Simulation summary

- Si2CGe (space group Cm, #8): DFT (PBEsol) lattice constant c 5.996 angstrom, calculated density 3.917 g/cm3, average nearest-neighbor distance ⟨dNN⟩ 2.048 angstrom, angle between the a and c axes of the conventional cell 108.7 degrees, smallest first-neighbour distance of carbon 1.888 angstrom, maximum distance from C to its first-shell neighbors 2.095 angstrom
- Al4PAs2Sb (space group Pmm2, #25), +2% (001) biaxial strain: DFT (PBEsol) strain energy per atom 5.757 meV/atom, ⟨σ∥⟩ (tension positive) 1.927 GPa
- In4P2AsSb (space group P-4m2, #115), pressurized to 6 GPa: MACE-MPA-0 (machine-learned potential) lowest zone-center optical phonon frequency (negative if imaginary) 38.99 1/cm
- YPb3 (space group Pm-3m): r2SCAN meta-GGA Fermi-surface average of vF 6.389 10⁵ m/s, G_VRH 9.97 GPa, Hill Young's modulus EH 28.20 GPa, elastic modulus C11 59.25 GPa, elastic modulus C12 52.30 GPa, elastic modulus C44 19.49 GPa
- Sc2Ge2O7 (space group Fd-3m, #227), +1.6% biaxial strain parallel to (111), zero out-of-plane strain: DFT (PBEsol) strain energy per atom 7.810 meV/atom, ⟨σ∥⟩ (tension positive) 7.790 GPa
- D022 NbAl3 (space group I4/mmm), +2.25% shear strain between [110] and [001]: DFT (PBEsol) lowest zone-center optical phonon frequency (negative if imaginary) 174.0 1/cm
- cubic HfSrO3: WC compression modulus 172 GPa
- Nb2CSb MAX phase (space group P63/mmc): DFT (PBEsol) lowest zone-center optical phonon frequency (negative if imaginary) 85.17 1/cm
- SnS2 (space group Fd-3m, #227): DFT-LDA calculated minimum direct band gap 0.994 eV [expt.: SnS2 (CdI2 type, P-3m1): smallest direct gap = 2.88 eV (single crystal, forbidden direct transitions, optical absorption)]
- Zr2CN (space group R-3m): DFT (PBE) mean density of states in a window of roughly ±0.4 eV centred on EF 0.251 states/eV per atom
- CdAuYMg (space group F-43m, #216): DFT-LDA mean density of states in a window of roughly ±0.2 eV centred on EF 0.514 states/eV per atom, Fermi-surface average of vF 6.387 10⁵ m/s
- NiPd (space group Pm-3m, #221): DFT-LDA (remark: doubtful: it includes the strain energy of another functional's geometry) E_f 0.15 eV per atom
- cubic SrZrO3 (space group Pm-3m): MACE-MPA-0 (machine-learned potential) compression modulus 157 GPa [expt.: SrZrO3 (Pnma): bulk modulus = 157 GPa (powder, quoted from McKnight et al. and Knight and Bull)]
- PtTaS2Se2 (space group C2/m, #12): rVV10 mean density of states in a window of roughly ±0.2 eV centred on EF 0.538 states/eV per atom
- GaInSc2O6 (space group Cm, #8), +2.4% (001) biaxial strain: SevenNet-0+D3(BJ) (machine-learned potential) volume 12.3 Å³ per atom
- WTaCN (space group Pmm2, #25), with the lattice vectors of TaNbCN: DFT (PBE) calculated Eg 0.00 eV